First-principles data

| crystal | symmetry | system | functional | result | measured |
|---|---|---|---|---|---|
| NbMoV2C2 | P4mm | - | DFT-r2SCAN | a-axis lattice constant 3.130 Å; unit cell dimension c 7.240 Å; calculated density 7.367 g/cc; ⟨d_NN⟩ 2.032 Å; mean nearest-neighbor distance d_NN(V) 1.971 Å | - |
| ZnCo2Ga | Fm-3m | - | DFT-r2SCAN | a-axis lattice constant 5.672 Å; calculated density 9.206 g/cc; ⟨d_NN⟩ 2.456 Å | - |
| double perovskite Ba2ScNbO6 | - | - | DFT-r2SCAN | a-axis lattice constant 8.238 Å; calculated density 6.042 g/cc; ⟨d_NN⟩ 2.195 Å; average distance from Ba to its 12 nearest neighbors 2.913 Å | a = 8.234 Å (X-ray powder diffraction) |
| monoclinic YInGe2O7 | C2, no. 5 | (001) in-plane biaxial strain of -1% | DFT-r2SCAN | a-axis lattice constant 6.810 Å; b-axis lattice constant 8.841 Å; unit cell dimension c 4.949 Å; calculated density 5.234 g/cc; ⟨d_NN⟩ 1.824 Å; shortest O–neighbor distance in the first coordination shell 1.740 Å | - |
| Cd6Te5Se | Cm | +0.75% biaxial strain in the (010) plane | DFT-HSE06 | a-axis lattice constant 22.85 Å; b-axis lattice constant 4.560 Å; unit cell dimension c 8.004 Å; calculated density 5.579 g/cc; ⟨d_NN⟩ 2.789 Å; shortest Se–neighbor distance in the first coordination shell 2.689 Å | - |
| cubic intermetallic Ni3PdIn4 | Im-3m, no. 229 | - | DFT-r2SCAN | a-axis lattice constant 6.319 Å; calculated density 9.761 g/cc; ⟨d_NN⟩ 2.736 Å | - |
| orthorhombic intermetallic Hf2ZrGa3Al6 | Fmmm, no. 69 | - | DFT-r2SCAN | a-axis lattice constant 5.503 Å; b-axis lattice constant 9.053 Å; unit cell dimension c 16.53 Å; calculated density 6.609 g/cc; ⟨d_NN⟩ 2.749 Å; shortest Al–neighbor distance in the first coordination shell 2.749 Å | - |
| orthorhombic intermetallic TiV2Ru | Immm, no. 71 | - | DFT-r2SCAN | a-axis lattice constant 3.010 Å; b-axis lattice constant 4.147 Å; unit cell dimension c 8.911 Å; calculated density 7.487 g/cc; ⟨d_NN⟩ 2.564 Å | - |
| orthorhombic GeSi5 | Imm2, no. 44 | pressure: 4 GPa | DFT-r2SCAN | a-axis lattice constant 3.822 Å; b-axis lattice constant 11.46 Å; unit cell dimension c 5.400 Å; calculated density 2.992 g/cc; ⟨d_NN⟩ 2.330 Å; shortest Ge–neighbor distance in the first coordination shell 2.360 Å | - |
| hexagonal intermetallic Ti2RhPtGa2 | P-6m2, no. 187 | (0001) in-plane biaxial strain of +0.8% | DFT-r2SCAN | a-axis lattice constant 4.423 Å; unit cell dimension c 5.297 Å; calculated density 9.865 g/cc; ⟨d_NN⟩ 2.562 Å; shortest Ti–neighbor distance in the first coordination shell 2.579 Å; longest Ti bond length in the first coordination shell 2.893 Å | - |
| cubic magnesium silicide (Mg2Si) | Fm-3m, no. 225 | - | DFT-r2SCAN | a-axis lattice constant 6.328 Å; calculated density 2.010 g/cc; ⟨d_NN⟩ 2.740 Å; shortest Mg–neighbor distance in the first coordination shell 2.740 Å; longest Mg bond length in the first coordination shell 2.740 Å | a = 6.39 Å (β, cubic, precipitate phase in Al-Mg-Si alloys), density = 1.9 g/cm³ |
| CsRbHCl | R3m | - | DFT-r2SCAN | a-axis lattice constant 4.595 Å; unit cell dimension c 22.85 Å; calculated density 3.039 g/cc; ⟨d_NN⟩ 3.188 Å; average distance from Cl to its 6 nearest neighbors 3.366 Å | - |
| tetragonal Al2CO | P-4m2, no. 115 | (001) in-plane biaxial strain of +1.5% | DFT-r2SCAN | a-axis lattice constant 3.321 Å; unit cell dimension c 4.044 Å; calculated density 3.051 g/cc; ⟨d_NN⟩ 1.935 Å; shortest C–neighbor distance in the first coordination shell 1.925 Å; longest C bond length in the first coordination shell 1.925 Å | unstrained Al2CO (wurtzite type, P63mc): density = 3.09 g/cm³ (X-ray density, x-ray diffraction) |
| orthorhombic silver indium sulfide (AgInS2) | Pmn21, no. 31 | - | DFT-r2SCAN | a-axis lattice constant 4.139 Å; b-axis lattice constant 8.314 Å; unit cell dimension c 5.803 Å; calculated density 4.770 g/cc; ⟨d_NN⟩ 2.450 Å | AgInS2 (chalcopyrite, I-42d): density = 5 g/cm³ (X-ray) |
| cubic cesium sodium calcium fluoride (Cs2NaCaF6) | Fm-3m, no. 225 | pressure: 6 GPa | DFT-r2SCAN | a-axis lattice constant 8.655 Å; calculated density 4.537 g/cc; ⟨d_NN⟩ 2.335 Å; mean distance d_avg of the 12 nearest atoms from the Cs site 3.060 Å | - |
| monoclinic Ti6C3N2 | C2/m, no. 12 | - | DFT-r2SCAN | a-axis lattice constant 5.277 Å; b-axis lattice constant 9.106 Å; unit cell dimension c 5.238 Å; calculated density 4.921 g/cc; ⟨d_NN⟩ 2.058 Å; cell angle beta (conventional cell) 109.6 degrees | - |
| Cd2Hg2Se3Te | P3m1 | - | DFT-r2SCAN | a-axis lattice constant 4.429 Å; unit cell dimension c 14.48 Å; calculated density 6.686 g/cc; ⟨d_NN⟩ 2.686 Å | - |
| γ-TiCu | - | - | DFT-r2SCAN | a-axis lattice constant 3.102 Å; unit cell dimension c 5.862 Å; calculated density 6.560 g/cc; ⟨d_NN⟩ 2.581 Å; shortest Cu–neighbor distance in the first coordination shell 2.539 Å; longest Cu bond length in the first coordination shell 2.715 Å | a = 3.107, c = 5.919 Å (γ, B11); TiCu (amorphous): density = 6.25 g/cm³ |
| tetragonal intermetallic Zn2Cu | P4/nmm, no. 129 | (001) in-plane biaxial strain of -1.2% | DFT-r2SCAN | a-axis lattice constant 2.776 Å; unit cell dimension c 10.16 Å; calculated density 8.246 g/cc; ⟨d_NN⟩ 2.559 Å; shortest Cu–neighbor distance in the first coordination shell 2.482 Å; longest Cu bond length in the first coordination shell 2.776 Å | unstrained Zn2Cu (danbaite, cubic): density = 7.36 g/cm³ (calculated from cell, X-ray) |
| orthorhombic Ga2AlN2P | Imm2, no. 44 | - | DFT-HSE06 | a-axis lattice constant 3.386 Å; b-axis lattice constant 10.13 Å; unit cell dimension c 4.790 Å; calculated density 4.557 g/cc; ⟨d_NN⟩ 1.988 Å; shortest Ga–neighbor distance in the first coordination shell 1.964 Å | - |
| tetragonal lutetium cobalt germanide (LuCo2Ge2) | I4/mmm, no. 139 | - | DFT-r2SCAN | a-axis lattice constant 3.877 Å; unit cell dimension c 9.994 Å; calculated density 9.687 g/cc; ⟨d_NN⟩ 2.444 Å; shortest Ge–neighbor distance in the first coordination shell 2.301 Å; longest Ge bond length in the first coordination shell 2.517 Å | - |
| monoclinic mercury platinum chloride (HgPtCl6) | C2/m, no. 12 | - | HSE06+D3 | a-axis lattice constant 6.439 Å; b-axis lattice constant 10.65 Å; unit cell dimension c 6.359 Å; calculated density 4.929 g/cc; ⟨d_NN⟩ 2.349 Å; cell angle beta (conventional cell) 109.9 degrees | - |
| trigonal indium gallium aluminum arsenide (InGa2AlAs4) | P3m1, no. 156 | - | DFT-HSE06 | a-axis lattice constant 4.079 Å; unit cell dimension c 13.47 Å; calculated density 4.969 g/cc; ⟨d_NN⟩ 2.483 Å | - |
| monoclinic La3Y3InGa2Ge3 | C2, no. 5 | - | DFT-r2SCAN | a-axis lattice constant 9.415 Å; b-axis lattice constant 11.29 Å; unit cell dimension c 6.115 Å; calculated density 6.089 g/cc; ⟨d_NN⟩ 2.882 Å; cell angle beta (conventional cell) 104.2 degrees | - |
| Mg2VI6 | P-31m | - | HSE06+D3 | a-axis lattice constant 7.151 Å; unit cell dimension c 7.025 Å; calculated density 4.596 g/cc; ⟨d_NN⟩ 2.871 Å; average distance from Mg to its 6 nearest neighbors 2.909 Å | - |
| tetragonal MgNaAgSnS4 | I-4, no. 82 | +0.8% axial strain in the [001] direction | DFT-r2SCAN | a-axis lattice constant 5.957 Å; unit cell dimension c 11.25 Å; calculated density 3.347 g/cc; ⟨d_NN⟩ 2.474 Å; shortest S–neighbor distance in the first coordination shell 2.411 Å; longest S bond length in the first coordination shell 2.684 Å | - |
| rhombohedral scandium sulfide (Sc3S2) | R-3m, no. 166 | - | DFT-r2SCAN | a-axis lattice constant 3.593 Å; unit cell dimension c 26.30 Å; calculated density 3.373 g/cc; ⟨d_NN⟩ 2.587 Å | - |
| monoclinic lead tin mercury sulfide (Pb2Sn2HgS5) | Cm, no. 8 | (010) in-plane biaxial strain of +1.5% | DFT-HSE06 | a-axis lattice constant 7.476 Å; b-axis lattice constant 4.172 Å; unit cell dimension c 17.05 Å; calculated density 6.326 g/cc; ⟨d_NN⟩ 2.652 Å; shortest S–neighbor distance in the first coordination shell 2.366 Å | - |
| ZrAgGa2 | P4/mmm | - | DFT-r2SCAN | a-axis lattice constant 4.213 Å; unit cell dimension c 3.946 Å; calculated density 8.028 g/cc; ⟨d_NN⟩ 2.886 Å; shortest Ag–neighbor distance in the first coordination shell 2.886 Å; longest Ag bond length in the first coordination shell 2.979 Å | - |
| V3Mo | Immm | - | DFT-PBEsol | a-axis lattice constant 3.004 Å; b-axis lattice constant 4.256 Å; unit cell dimension c 8.453 Å; calculated density 7.644 g/cc; ⟨d_NN⟩ 2.574 Å | - |
| SnN2 | Pa-3 | - | DFT-r2SCAN | a-axis lattice constant 5.087 Å; calculated density 7.404 g/cc; ⟨d_NN⟩ 1.722 Å; mean nearest-neighbor distance d_NN(N) 1.483 Å | a = 5.068 Å |
| orthorhombic calcium bismuth oxide (Ca4Bi6O13) | Amm2, no. 38 | pressure: 5 GPa | DFT-HSE06 | a-axis lattice constant 7.124 Å; b-axis lattice constant 16.95 Å; unit cell dimension c 5.820 Å; calculated density 7.665 g/cc; ⟨d_NN⟩ 2.126 Å; shortest O–neighbor distance in the first coordination shell 2.025 Å | Ca4Bi6O13 (Amm2): a = 7.231 Å (powder X-ray diffraction, on the paper's own axes) |